Simulation summary

We ran PBE+D3(BJ) on a Sb(Te) center in WMoS3Te (space group P3m1, no. 156) (1 in 4) and found that its substitutional energy is 0.89 eV.

When a P(S) center (next to 1 Mo and 2 Ti) in TiMo2TaS8 (space group Pmm2, no. 25) (1 in 32) is calculated with r2SCAN+D3(BJ), the density of states within about 0.4 eV of the Fermi energy is 0.379 states/eV per atom.

When a sheet of 3R-MoSSe (space group R3m) (2 layers) is calculated with LDA (remark: doubtful), the electron affinity χ is 4.91 eV.

When a neutral P vacancy in Ga3P2As (space group I-4m2) (30-atom cell, from the pure elements) is calculated with PBEsol, the energy of formation is 3.52 eV.

We ran PBE+D3 on the (11-20) surface of wurtzite CdS (space group P63mc) (4.1 Å film) (remark: doubtful: it includes the strain energy of another functional's geometry) and found that its specific surface energy is 0.48 J m⁻².

We ran LDA on Pd (palladium) (space group Fm-3m, no. 225) and found that its cell volume per atom is 14.2 Å^3/atom. In experiments on it, the volume is 14.71 Å³/atom (diffraction).

When a V(O)^{0} center (site 1 of 6) in ordered Hf0.25Zr0.75O2 (space group Amm2, no. 38) (24-atom cell, from the pure elements) is calculated with SevenNet-l3i5 (machine-learned potential), the energy of formation is 6.08 eV.

When a thin film exposing the (010) face of CsRbAu2Se2 (about 11 Å thick (on the ordered crystal's own axes), with K for the outermost Rb) is calculated with GLLB-SC, the calculated energy gap is 3.47 eV.